First-principles data

Compound  Symmetry  System  Functional  Volume [Å³/atom]  measured
tetragonal MoV7  P4/mmm  -  PBEsol  13.2  -
cubic AgBC4N4  P-43m  -  r2SCAN  18.9  -
rhombohedral In7Te10  R32  -0.75% biaxial strain in the (0001) plane  PBEsol  35.0  unstrained In7Te10 (R32): volume 35.52 Å³/atom (diffraction)
HgI  I4/mmm  -  rev-vdW-DF2  35.5  volume 34.92 Å³/atom (150 K, diffraction)
hexagonal PbRbGeO3F  P-6m2  -  r2SCAN  20.1  -
cubic MnMoWV  F-43m  -  MACE-MPA-0 (machine-learned potential)  14.2  -
monoclinic Ni3Cu3Co2  Pm  -  PET-OMat-S (machine-learned potential)  11.1  -
Ag2CdSnSTe3  P1  -  PET-OMat-S (machine-learned potential)  32.2  -